* TiCu (P4/nmm, No. 129), -4.5% equibiaxial strain in (001): DFT-PBE mean atomic volume 14.1 A^3/atom [measured: unstrained TiCu (P4/nmm): volume = 14.22 Å³/atom (diffraction)]
* ZnGeN2 (P3m1): DFT-PBE mean atomic volume 11.9 A^3/atom [measured: ZnGeN2 (Pna21): volume = 11.40 Å³/atom (diffraction)]
* LaYAl2O6 (P4/mmm, No. 123): DFT-PBE mean atomic volume 10.7 A^3/atom
* Ga4Al2N5P (P3m1, No. 156), +2.4% equibiaxial strain in (0001): DFT-PBE mean atomic volume 13.1 A^3/atom
* HgCdSeTe (Pmm2), -1.5% biaxial strain in the (010) plane: PET-MAD-S 1.6 (machine-learned potential) mean atomic volume 31.8 A^3/atom
* MgEr4Ni (F-43m, No. 216): DFT-PBE mean atomic volume 25.5 A^3/atom
* ordered MoSe1.5Te0.5 (P3m1, No. 156): rev-vdW-DF2 mean atomic volume 21.6 A^3/atom
* ordered ZnS0.25Se0.75 (P1, No. 1), Cm-ordered, unlike-pair fraction 42%: DFT-PBEsol (remark: doubtful: it relaxed to a cell whose proportions differ from the given one's by over 8%) mean atomic volume 21.5 A^3/atom
* HfTi4C2N3 (R3m, No. 160), -1% equibiaxial strain in (0001): GFN1-xTB (tight binding) mean atomic volume 9.6 A^3/atom
* CaZrMoO6 (P312, No. 149): PET-OMat-S (machine-learned potential) mean atomic volume 13.8 A^3/atom
* ordered AgGaTe0.5Se1.5 (Fmm2, No. 42): MACE-MPA-0 (machine-learned potential) mean atomic volume 27.1 A^3/atom
* NbReS4 (P-6m2, No. 187), P = 0.5 GPa: rev-vdW-DF2 mean atomic volume 18.1 A^3/atom